First-principles data

## C8H12N4 (space group P-1)
DD-r2SCANH results
calculated minimum direct band gap: 7.550 eV

## KMg4Sb3 (space group R-3m)
MS2 results
calculated minimum direct band gap: 1.076 eV

## Kr (space group Im-3m)
HSE06+D3 results
calculated minimum direct band gap: 8.642 eV
ΔE vs. HCP: 3.83 meV atom⁻¹
expt.: Kr (Fm-3m): band gap 11.6 eV (exciton series limit in absorption and reflection)

## LiIn5S4Se4 (space group P-42m), +2% uniaxial strain along [110]
HSE06 results
calculated minimum direct band gap: 2.059 eV

## Ca3Al3Sn2VO14 (space group P321)
rSCAN results
calculated minimum direct band gap: 2.051 eV

## K2CAs2 (space group I4/mmm)
DD-r2SCANH results
calculated minimum direct band gap: 2.942 eV

## Pb2In2S3Po2 (space group P-3m1)
HSE06 results
calculated minimum direct band gap: 0.263 eV

## CsAu2Br3 (space group Cmcm)
HSE03 results
calculated minimum direct band gap: 2.420 eV

## SeOH2 (space group Pca2_1), at 3 GPa
PBEsol+D3 results
calculated minimum direct band gap: 2.013 eV

## 4H-SiC
HSE06 results
calculated minimum direct band gap: 4.413 eV
Voigt–Reuss–Hill shear modulus: 202.5 GPa
Hill-averaged Young's modulus: 471.1 GPa
c11: 531.3 GPa
c12: 114.9 GPa
c13: 56.31 GPa
expt.: Young's modulus 440 GPa (mixed 4H and 6H, ceramic, 1 wt% C added, 0.22 wt% O in powder, mainly 6H), C11 502 GPa (hexagonal (4H, 6H), single crystal, one value given for both 4H and 6H), C12 95 GPa (hexagonal (4H, 6H), single crystal, one value given for both 4H and 6H), C13 56 GPa (hexagonal (4H, 6H), single crystal, one value given for both 4H and 6H); SiC (3C, F-43m): smallest direct gap 6.0 eV (298 K); SiC (phase not stated): shear modulus 200 GPa (ceramic)

## C12H14Cl4N4O2Pt (space group P-1), at 6 GPa
MN15 results
calculated minimum direct band gap: 4.540 eV

## Cs3MoO3H3 (space group R3), on the lattice of Cs3MoO3F3
GGA-PBEsol results
calculated minimum direct band gap: 2.812 eV

## HgMg2Zn2STe4 (space group P1), on the lattice of HgZn2Cd2STe4
B1WC results
calculated minimum direct band gap: 1.784 eV

## C7H6N4Se (space group P-1)
DD-r2SCANH results
calculated minimum direct band gap: 3.901 eV

## C6Cl4S6Ru2 (space group C2/m), at 2 GPa
HSE06 results
calculated minimum direct band gap: 2.986 eV
harmonic mean of the directional hole effective masses: 1.043 mₑ

## C9H6FeO8 (space group P-1)
HSE06+D3(BJ) results
calculated minimum direct band gap: 3.674 eV

## C10H12Sb2O4 (space group P-1)
rVV10 results
calculated minimum direct band gap: 3.559 eV

## Mg2NiO4 (space group Imma)
N12-SX results
calculated minimum direct band gap: 2.470 eV

## CsSn2Br5 (space group I4/mcm)
HSE06 results
calculated minimum direct band gap: 3.355 eV
expt.: optical gap 3.3 eV (powder, diffuse reflectance)

## SnSi2O6 (space group C222)
GGA-PBEsol results
calculated minimum direct band gap: 3.303 eV

## ScAg2SbS4 (space group P2/m)
r²SCAN results
calculated minimum direct band gap: 1.264 eV

## InAl3AsSb3 (space group P3m1), on the lattice of GaAl3AsSb3
HSE06 results
calculated minimum direct band gap: 1.103 eV

## Cs2MgSnSe4 (space group I-42m), on the lattice of Cs2MgSnTe4
r2SCAN-L results
calculated minimum direct band gap: 1.861 eV

## In4AlP4As (space group R3m)
r²SCAN results
calculated minimum direct band gap: 0.963 eV

## Ga3Al2P4As (space group R3m)
r²SCAN results
calculated minimum direct band gap: 1.857 eV

## greenockite (CdS), +1% uniaxial strain along [1-100]
rSCAN results
calculated minimum direct band gap: 1.402 eV
expt.: unstrained CdS (wurtzite, P63mc): band gap 2.41 eV (300 K)

## TiSn2SSe5 (space group P3m1)
GW (G0W0 from PBE) results
calculated minimum direct band gap: 1.457 eV

## Ba3Ti2O7 (space group Imm2), -3% biaxial strain in the (010) plane
HSE06 results
calculated minimum direct band gap: 3.490 eV

## C6H3I3 (space group P2_12_12_1), at 3 GPa
rev-vdW-DF2 results
calculated minimum direct band gap: 2.469 eV

## pyrochlore Bi2Sn2O7, +2% biaxial strain in the (110) plane, other dimensions held
r2SCAN+D3(BJ) results
calculated minimum direct band gap: 3.354 eV

## CsBaTeF (space group P4/nmm)
GGA-PBEsol results
calculated minimum direct band gap: 1.306 eV

## SrAs2O6 (space group P-31m), at 7.5 GPa
r²SCAN results
calculated minimum direct band gap: 5.049 eV